First-principles data

crystal  symmetry  case  functional  result  lab value
Cs3Na2SiAs3  C2/m  -  GGA-PBE  V/N 33.5 Å³/atom  -
Sn<sub>5</sub>Ge<sub>2</sub>As<sub>2</sub>Te<sub>10</sub>  R-3m, no. 166  -  r2SCAN+rVV10  net magnetic moment μ 0.00 μ_B/atom  -
MnGa<sub>4</sub>  Im-3m, no. 229  -  r²SCAN  largest site-resolved magnetic moment 1.90 μ_B; μ_0M_s 0.00 T; absolute DOS spin polarization at E<sub>F</sub> 0.0 %; energy advantage of parallel spin alignment over the best alternative arrangement -148 meV per magnetic atom  ordered moment 0.8 μB (for Mn, at 1.5 K, by neutron powder diffraction, on a polycrystal)
La<sub>2</sub>InSe<sub>4</sub>Cl  Pmc2<sub>1</sub>, no. 26  -  r2SCAN+rVV10  E<sub>form</sub> -1.86 eV/atom  -
B1 NbC  -  compare: mixture  PBEsol against the same mixture  formation energy with respect to competing phases (PBEsol) 10 meV atom⁻¹  -
Ag<sub>2</sub>CdO<sub>2</sub>  P4<sub>1</sub>2<sub>1</sub>2, no. 92  -  r²SCAN  net magnetic moment μ 0.00 μ_B/atom  -
RuO2  Pa-3  -  r²SCAN  modulus of rigidity 159.1 GPa; E 398 GPa  -
SrCuScS3  Cmcm  -  r2SCAN+rVV10  decomposition energy for release of solid S 1.29 eV per S atom; mass fraction released as S in the first step 5.5 %  -
URhPdGaGe  P4/nmm, no. 129  -  r²SCAN  E<sub>form</sub> -0.64 eV/atom  -
Li<sub>2</sub>PtS<sub>3</sub>  C2/m, no. 12  -  evGW0 from r2SCAN  lowest direct quasiparticle bandgap at the evGW₀ level 2.60 eV  -
KSnAs  P6<sub>3</sub>mc, no. 186  -  r2SCAN+rVV10  net magnetic moment μ 0.00 μ_B/atom  -
FeO  P-1, no. 2  -  r2SCAN+U  E<sub>form</sub> -1.25 eV/atom  FeO (Fm-3m): formation enthalpy -272 kJ/mol (powder, tabulated thermochemical value)
elpasolite Cs<sub>2</sub>NaScBr<sub>6</sub>  Fm-3m, no. 225  -  the RPA on formation and cohesion (on PBEsol's orbitals)  RPA formation energy -2.04 eV/atom; atomisation energy per atom within the random phase approximation (RPA) 3.24 eV/atom  -
Pt<sub>2</sub>Cu<sub>3</sub>Al<sub>3</sub>  Pn-3m, no. 224  -  r²SCAN  E<sub>form</sub> -0.59 eV/atom  -
Sr2Mn3P3F  P4/nmm  transition: Néel  r2SCAN+rVV10 fit to orders, Monte Carlo  antiferromagnetic ordering temperature T_N by total-energy mapping 861 K  -
FrRaBiThO<sub>6</sub>  P4<sub>2</sub>/mmc, no. 131  -  HSE  calculated VBM–CBM gap 2.71 eV  -